DFT results

According to r²SCAN+rVV10, WO₂ (space group P4₂/mnm) (lattice parameters set to GeO₂ values) has a density of states within about 0.2 eV of the Fermi energy of 0.508 states/eV per atom. At the GGA-PBEsol level, TiTaCN (space group R3m) (at 6 gigapascals) shows a density of states within about 0.2 eV of the Fermi energy of 0.307 states/eV per atom and an average band velocity magnitude at E_F of 7.258 10⁵ m/s. According to DFT-LDA, Al2TeS (space group Fmmm) has a density of states within about 0.2 eV of the Fermi energy of 0.109 states/eV per atom. According to GGA-PBE, SbTe₃ (space group R3m) has a density of states within about 0.2 eV of the Fermi energy of 0.620 states/eV per atom and an average band velocity magnitude at E_F of 7.817 10⁵ m/s. According to vdW-DF, Hf2TiSe6 (space group R-3) (+2.4% uniaxial strain along [11-20], other dimensions held) (remark: doubtful) has a density of states within about 0.2 eV of the Fermi energy of 0.082 states/eV per atom. According to GGA-PBE, double perovskite Sr₂CuWO₆ (uniaxial strain ε = +1.5% along [100]) has a density of states within about 0.2 eV of the Fermi energy of 0.127 states/eV per atom, a spin polarisation of the electronic states near the Fermi level of -86.05 %, a largest local magnetic moment (spin contribution) of 0.614 Bohr magnetons, an E_strain of 0.932 meV atom⁻¹ and a stress along the uniaxial loading direction (positive for tension) of 1.724 GPa. Experimentally, Sr2CuWO6 (I4/m) has an ordered moment of 0.57 μB (for Cu, at 3 K, by neutron diffraction, on a powder). According to revTPSS, C15 CaPd₂ (at 12 gigapascals) has a density of states within about 0.2 eV of the Fermi energy of 0.564 states/eV per atom. At the PBE+SOC level, a sheet of ZrTiSe4 (remark: doubtful) shows a density of states within about 0.2 eV of the Fermi energy of 0.166 states/eV per atom. At the GGA-PBE level, WTeO₃Se₃ (space group Cmm2) (at 2 gigapascals) shows a density of states within about 0.2 eV of the Fermi energy of 0.621 states/eV per atom. According to SCAN, ordered Ta₀.₅Nb₁.₅CN (space group I4/mmm) (-0.5% isotropic strain within the (001) plane) has a density of states within about 0.2 eV of the Fermi energy of 0.399 states/eV per atom. According to DFT-LDA, LiNbO3-type InFeO₃ (space group R3c) (remark: not the ground state) has a density of states within about 0.2 eV of the Fermi energy of 0.593 states/eV per atom, a spin polarisation of the electronic states near the Fermi level of -46.71 % and a largest local magnetic moment (spin contribution) of 3.586 Bohr magnetons. According to GGA-PBE, VN (space group P6₃/mmc) (+1.5% isotropic strain within the (0001) plane) has a density of states within about 0.2 eV of the Fermi energy of 0.432 states/eV per atom, an E_strain of 7.965 meV atom⁻¹ and a ⟨σ_∥⟩ (tension positive) of 9.739 GPa. At the r2SCAN meta-GGA level, LiInOTe (space group Pmm2) (remark: doubtful: it relaxed to a cell whose proportions differ from the given one's by over 8%) shows a density of states within about 0.2 eV of the Fermi energy of 0.184 states/eV per atom and an average band velocity magnitude at E_F of 3.988 10⁵ m/s. According to GGA-PBE, SnPb2Ge3 (space group I-4m2) (+1.5% biaxial strain in the (001) plane, other dimensions held) has a density of states within about 0.2 eV of the Fermi energy of 0.171 states/eV per atom, an E_strain of 3.370 meV atom⁻¹ and a ⟨σ_∥⟩ (tension positive) of 1.192 GPa. According to GGA-PBE, ordered PtGe₀.₅Si₀.₅ (space group Pmma) (-1.5% isotropic strain within the (001) plane) has a density of states within about 0.2 eV of the Fermi energy of 0.175 states/eV per atom, an E_strain of 5.069 meV atom⁻¹ and a ⟨σ_∥⟩ (tension positive) of -3.628 GPa. According to GGA-PBEsol, HfZr₂Cr (space group Pmmm) (-2% isotropic strain within the (010) plane) has a density of states within about 0.2 eV of the Fermi energy of 1.443 states/eV per atom, an average band velocity magnitude at E_F of 3.321 10⁵ m/s, a spin polarisation of the electronic states near the Fermi level of -18.15 %, a largest local magnetic moment (spin contribution) of 2.173 Bohr magnetons, an E_strain of 7.299 meV atom⁻¹ and a ⟨σ_∥⟩ (tension positive) of -3.048 GPa. At the GGA-PBE level, Ti2CuZnSi4 (space group P-4m2) shows a density of states within about 0.2 eV of the Fermi energy of 0.201 states/eV per atom. At the GGA-PBEsol level, MoNbRu₂ (space group P4/mmm) shows a density of states within about 0.2 eV of the Fermi energy of 1.136 states/eV per atom, an average band velocity magnitude at E_F of 5.127 10⁵ m/s, a Voigt–Reuss–Hill shear modulus of 81.30 GPa, an E_VRH of 222.1 GPa, an elastic stiffness constant C11 of 332.1 GPa and an elastic stiffness constant C12 of 231.8 GPa. According to GGA-PBE, NiPd (space group P-3m1) (-2.25% uniaxial strain along [1-100], other dimensions held) has a density of states within about 0.2 eV of the Fermi energy of 1.952 states/eV per atom, an average band velocity magnitude at E_F of 2.053 10⁵ m/s, a spin polarisation of the electronic states near the Fermi level of -74.31 %, a largest local magnetic moment (spin contribution) of 0.805 Bohr magnetons, an E_strain of 5.603 meV atom⁻¹ and a stress along the uniaxial loading direction (positive for tension) of -6.174 GPa. At the GGA-PBEsol level, HfSiCSn (space group Pmm2) shows a density of states within about 0.2 eV of the Fermi energy of 0.719 states/eV per atom. At the r2SCAN meta-GGA level, Pd2Si (space group P63/mmc) shows a density of states within about 0.2 eV of the Fermi energy of 0.402 states/eV per atom. According to LAK, HfV₂Si₃ (space group Cmmm) (lattice parameters set to HfTi₂Si₃ values) has a density of states within about 0.2 eV of the Fermi energy of 0.651 states/eV per atom. According to revPBE, RuN (space group P6̄2m) has a density of states within about 0.2 eV of the Fermi energy of 0.939 states/eV per atom. At the DFT-LDA level, GeWS₂Te₂ (space group P3m1) (lattice parameters set to SnWS₂Te₂ values) shows a density of states within about 0.2 eV of the Fermi energy of 0.660 states/eV per atom.